Formula  Symmetry  Case  observed  Functional  Remark  Result
Sn2GeSiO8  C2  -  -  MACE-MPA-0 (machine-learned potential)  -  average volume per atom 18.2 Å^3/atom
cubic zinc telluride  -  -  volume 28.22 Å³/atom (diffraction)  LDA  -  average volume per atom 26.6 Å^3/atom
PtSe₃TeZr  P3m1, no. 156  -  -  rev-vdW-DF2  -  mean density of states in a window of roughly ±0.4 eV centred on E_F 0.235 states/eV per atom
δ-gallium(II) selenide  P6₃mc, no. 186  Fe dopant on a Ga site (site 1 of 4), dopant: Fe, 12.5%  -  LDA  doubtful: the moment doesn't fit the electron count, so bands are partly filled on this k-mesh  net magnetic moment of the simulation cell (spin only) 2.188 μB; maximum site-projected spin moment 2.196 μB
AlN₂OTa  Cc, no. 9  (010) slab, 6.1 Å slab  -  vdW-DF-cx  -  E_vac − E_CBM 3.55 eV
TiSb₂ (titanium diantimonide)  I4/mcm, no. 140  neutral interstitial H, 24-site supercell  -  PBE  -  mean density of states in a window of roughly ±0.4 eV centred on E_F 0.435 states/eV per atom
hexagonal FeGe  P6/mmm  (10-10) surface, 7.2 Å film  -  PBE  -  average nearest-neighbor distance ⟨d_NN⟩ 2.435 Å; distance between the top and bottom atomic planes of the slab 5.556 Å; shortest interatomic distance d_min 2.419 Å
ordered Al₀.₅In₀.₅N  P4̄m2, no. 115  -  -  PBE  -  average volume per atom 13.1 Å^3/atom
CoNiB2  C2/m  (100) surface, 7.2 Å film  -  PW91  -  WF 4.78 eV
C₃Hf₂NZr₂  R3̄m, no. 166  (112̄0) slab, 4.9 Å slab  -  r²SCAN+rVV10  doubtful: it includes the strain energy of another functional's geometry  surface energy 3.94 J/m²
C54 TiSi2  Fddd  (001) surface, 8.5 Å film  TiSi2 (Fddd): work function 3.95 eV  MS2  -  WF 3.68 eV
WC-type vanadium mononitride  P6̄m2, no. 187  -  VN (cubic, Fm-3m): density 6.11 g/cm³  PBE  -  unit-cell edge length a 2.742 Å; c lattice constant 2.648 Å; density 6.254 g/cc; average nearest-neighbor distance ⟨d_NN⟩ 2.064 Å; shortest interatomic distance d_min 2.064 Å
In3Al2P5  R3m  (11-20) surface, 8.2 Å film  In3Al2P5 (alloy, P63mc): band gap 2.23 eV (nanostructure, 300 K, photoluminescence)  PBEsol  -  computed band gap 1.42 eV
HfZrSe2Te2  P2/m  -  -  optB88-vdW  -  mean density of states in a window of roughly ±0.4 eV centred on E_F 0.224 states/eV per atom
CNTi₂  R3̄m, no. 166  neutral missing N atom, 28-atom simulation cell, with respect to the elemental phases  -  PBEsol  -  formation energy 2.69 eV
Fe2Ni3  -  (100) film, about 7 Å thick ({211} on the underlying cubic axes), with Co for the outermost Ni  -  r²SCAN  -  magnetic moment per atom 1.85 μB/atom